HfMgSc2 (No. 25); r2SCAN+rVV10; bulk modulus B_0 63 GPa
TlBiTe2 (R-3m); HSE06+D3; calculated VBM–CBM gap 0.52 eV
RbCN3H4 (Pnma); HSE06; calculated VBM–CBM gap 5.41 eV
L21 AlTiCo2; r2SCAN; maximum local moment m_max 1.11 μB; saturation magnetisation μ_0M_s 0.00 T; unsigned degree of spin polarisation at E_F 0.00 %; lowest energy among non-FM spin configurations, referenced to FM -23 meV per magnetic atom [measured: ordered moment 0.35 μB (for Co), saturation moment per atom 0.177 μB (L2_1)]
HgAg2GeTe2Se2 (No. 5), (100) surface plane; r2SCAN (remark: on (100), next to Ag and Se); energy barrier for dissociating gaseous H2 on the surface (r²SCAN) 1.567 eV; r2SCAN dissociative adsorption energy of H2 (adjacent fragments) 1.45 eV; r²SCAN transition state energy for dissociative chemisorption of H2 1.57 eV
Mg2Li3SbO6 (No. 12); r2SCAN+rVV10; mean atomic volume 9.4 Å3/atom
CdHgMg2Se4 (No. 121); HSE06; calculated minimum direct band gap 1.98 eV; calculated band gap in the presence of spin-orbit coupling 1.85 eV
AlFe5Mn2 (No. 166), (10-14) surface plane; r2SCAN; surface energy σ 1.91 J/m²
RbCdN3O6 (No. 146); r2SCAN+rVV10; D_calc 3.72 g/cm³; energy relative to competing phases 100 meV/atom; energy of cohesion 3.80 eV/atom
Ir2La4Cl (No. 166); r2SCAN; D_calc 7.33 g/cm³; energy relative to competing phases 14 meV/atom; energy of cohesion 5.62 eV/atom; density of states at the Fermi level 0.60 per eV per atom
InAsTe3 (R3m); r2SCAN+rVV10; mean atomic volume 32.7 Å3/atom
ZnSrAsF (No. 129); r2SCAN; calculated minimum direct band gap 1.07 eV